Computed values

orthorhombic CoPtPdRu [Pmmm] / PBE / V/N 14.1 Å³/atom
trigonal InGa2As3 [P3m1] / PET-OMat-S (machine-learned potential) / V/N 25.8 Å³/atom
orthorhombic ordered Al0.5Ga0.5As [Pmn21] / PET-MAD-S 1.6 (machine-learned potential) / V/N 22.9 Å³/atom
rhombohedral InLiH2F2 [R3m] / PBEsol / V/N 10.9 Å³/atom
rhombohedral MgCuSnGeO6 [R3] / SevenNet-l3i5 (machine-learned potential) / V/N 10.9 Å³/atom
hexagonal Be [P63/mmc] / r2SCAN+D3(BJ) / V/N 7.7 Å³/atom; vs experiment: volume = 8.11 Å³/atom (diffraction)
rhombohedral AuAlAsCl [R3m] / SCAN / V/N 24.7 Å³/atom
cubic ordered In0.75Ga0.25As [P-43m] / LDA / V/N 26.3 Å³/atom